Simulation summary

Sc2SiSe in #63 was studied in MS0, where its density of states within about 0.2 eV of the Fermi energy equals 0.441 states/eV per atom.
Within sX-LDA, the (110) surface of Al2SbBi in I-42d (13.3 Å film) is found to have an electron affinity (EA) of 4.11 eV.
The (11-20) surface of Cr2AlC in R3m (7.0 Å film) was studied in DFT-PBEsol, where its calculated electronic band gap equals 0.00 eV. Experimentally, bulk Cr2AlC (P63/mmc) has a band gap of 0 eV (a metal, no gap).
Within PET-MAD-S 1.6 (machine-learned potential), Sc3TiIr4 in #123 is found to have a lowest optical phonon frequency at Γ (imaginary shown as negative) of 57.16 1/cm.